Calculated properties

We ran WC on WHfC2 (P-6m2) and found that its density of states within about 0.2 eV of the Fermi level is 0.617 states/eV per atom and its mean Fermi velocity is 3.292 10⁵ m/s.

When L1₁-ordered PtCu is calculated with r²SCAN, the density of states within about 0.2 eV of the Fermi level is 0.389 states/eV per atom, the mean Fermi velocity is 7.976 10⁵ m/s, the Drude plasma energy (mean over directions) is 7.218 eV, the Drude plasma energy (in the basal plane) is 8.089 eV, the Drude plasma energy (along c) is 5.045 eV and the resistivity times mean free path, ρλ (mean over directions) is 8.099 10⁻¹⁶ Ω m².

When Ti2O3 (P-3m1) is calculated with RPBE, the density of states within about 0.2 eV of the Fermi level is 0.424 states/eV per atom.

We ran GGA-PBEsol on Ti2CGe MAX phase (P63/mmc) (+1.5% uniaxial strain along [0001]) (remark: doubtful) and found that its density of states within about 0.2 eV of the Fermi level is 0.391 states/eV per atom.

When Ta (Im-3m) (at a pressure of 4 GPa) is calculated with GGA-PBE, the density of states within about 0.2 eV of the Fermi level is 1.325 states/eV per atom and the mean Fermi velocity is 5.991 10⁵ m/s.

When Ti2HfCN2 (I4/mmm) is calculated with GGA-PBEsol, the density of states within about 0.2 eV of the Fermi level is 0.364 states/eV per atom, the shear modulus (Hill average) is 197.5 GPa, the Young's modulus (Hill average) is 478.6 GPa, the elastic constant C11 is 505.3 GPa, the elastic constant C12 is 176.8 GPa and the elastic constant C13 is 120.0 GPa.

When CuIn2 (I4/mcm) (using the AgIn2 cell parameters) is calculated with LDA, the density of states within about 0.2 eV of the Fermi level is 0.392 states/eV per atom.

We ran r²SCAN on TaGa3 (I4/mmm) and found that its density of states within about 0.2 eV of the Fermi level is 0.155 states/eV per atom and its mean Fermi velocity is 3.859 10⁵ m/s.

We ran RPBE on Ti2TaAl5 (P4/mmm) and found that its density of states within about 0.2 eV of the Fermi level is 0.529 states/eV per atom.

We ran LDA on HfZrNb2N4 (P-6m2) (on the lattice of HfTaNb2N4) and found that its density of states within about 0.2 eV of the Fermi level is 0.331 states/eV per atom.

We ran r²SCAN on Nb and found that its density of states within about 0.2 eV of the Fermi level is 1.475 states/eV per atom and its mean Fermi velocity is 5.720 10⁵ m/s.

We ran GGA-PBE on TaRe2 (P-3m1) and found that its density of states within about 0.2 eV of the Fermi level is 0.784 states/eV per atom and its mean Fermi velocity is 6.024 10⁵ m/s.

When W2Al3 (I4/mmm) is calculated with r²SCAN, the density of states within about 0.2 eV of the Fermi level is 0.429 states/eV per atom, the Drude plasma energy (mean over directions) is 4.336 eV, the Drude plasma energy (in the basal plane) is 4.661 eV, the Drude plasma energy (along c) is 3.599 eV, the resistivity times mean free path, ρλ (mean over directions) is 13.60 10⁻¹⁶ Ω m² and the resistivity times mean free path, ρλ (in the basal plane) is 12.16 10⁻¹⁶ Ω m².

When fluorite-type PtGa2 (Fm-3m) is calculated with optB86b-vdW, the density of states within about 0.2 eV of the Fermi level is 0.407 states/eV per atom and the mean Fermi velocity is 9.969 10⁵ m/s.

We ran GGA-PBEsol on WC-type TaC (P-6m2) and found that its density of states within about 0.2 eV of the Fermi level is 0.809 states/eV per atom, its mean Fermi velocity is 3.757 10⁵ m/s, its shear modulus (Hill average) is 145.8 GPa, its Young's modulus (Hill average) is 378.3 GPa, its elastic constant C11 is 535.6 GPa and its elastic constant C12 is 184.1 GPa. Experimentally, TaC (Fm-3m) has a shear modulus of 221 GPa and a Young's modulus of 487 GPa (nanoindentation).

We ran WC on TaWMo2 (Fm-3m) and found that its density of states within about 0.2 eV of the Fermi level is 0.458 states/eV per atom.

When AuTa (P4/mmm) (using the AuCu cell parameters) is calculated with GGA-PBEsol, the density of states within about 0.2 eV of the Fermi level is 0.597 states/eV per atom and the mean Fermi velocity is 6.730 10⁵ m/s.

We ran GGA-PBE on TaRuCo2 (P4/mmm) and found that its density of states within about 0.2 eV of the Fermi level is 1.060 states/eV per atom and its mean Fermi velocity is 3.132 10⁵ m/s.

When B2 ZrRu (Pm-3m) is calculated with GGA-PBEsol, the density of states within about 0.2 eV of the Fermi level is 0.298 states/eV per atom, the mean Fermi velocity is 6.340 10⁵ m/s, the Drude plasma energy (mean over directions) is 4.961 eV and the resistivity times mean free path, ρλ (mean over directions) is 15.72 10⁻¹⁶ Ω m².

We ran GGA-PBEsol on WMo2 (P-3m1) and found that its density of states within about 0.2 eV of the Fermi level is 0.554 states/eV per atom, its mean Fermi velocity is 7.622 10⁵ m/s, its Drude plasma energy (mean over directions) is 8.163 eV, its Drude plasma energy (in the basal plane) is 8.082 eV, its Drude plasma energy (along c) is 8.322 eV and its resistivity times mean free path, ρλ (mean over directions) is 6.764 10⁻¹⁶ Ω m².

When CaIr2 (Fd-3m) (using the SrIr2 cell parameters) is calculated with GGA-PBEsol, the density of states within about 0.2 eV of the Fermi level is 1.043 states/eV per atom.

When AlB2-type YB2 (ε_biax = -0.75% in the (10-10) plane) is calculated with GGA-PBE, the density of states within about 0.2 eV of the Fermi level is 0.318 states/eV per atom and the mean Fermi velocity is 6.036 10⁵ m/s.

We ran GGA-PBEsol on B2 LuAu (Pm-3m) (ε_biax = +1.5% in the (001) plane) and found that its density of states within about 0.2 eV of the Fermi level is 0.482 states/eV per atom, its mean Fermi velocity is 7.097 10⁵ m/s, its Drude plasma energy (mean over directions) is 5.857 eV, its Drude plasma energy (in the basal plane) is 5.940 eV, its Drude plasma energy (along c) is 5.687 eV and its resistivity times mean free path, ρλ (mean over directions) is 11.46 10⁻¹⁶ Ω m².

When rock-salt ZrN (Fm-3m) is calculated with GGA-PBE, the density of states within about 0.2 eV of the Fermi level is 0.337 states/eV per atom and the mean Fermi velocity is 10.16 10⁵ m/s.